Compound & Symmetry & Case & experiment & Functional & Remark & Bulk modulus [GPa] \\
\hline
Fe & Fm-3m & - & Fe (body-centered cubic, Im-3m): bulk modulus = 164.4 GPa (300 K, energy-dispersive X-ray diffraction) & DFT-PBEsol & doubtful & 320 \\
Ca$_{3}$TaO$_{4}$ & #221 & - & - & DFT-PBEsol & - & 154 \\
tiemannite (mercury selenide) & - & - & bulk modulus = 50 GPa (zincblende) & DFT-r2SCAN & - & 50 \\
PbTe & Fm-3m & at 4 GPa & PbTe (Fm-3m) at ambient pressure: bulk modulus = 40.1 GPa & DFT-PBE & - & 56 \\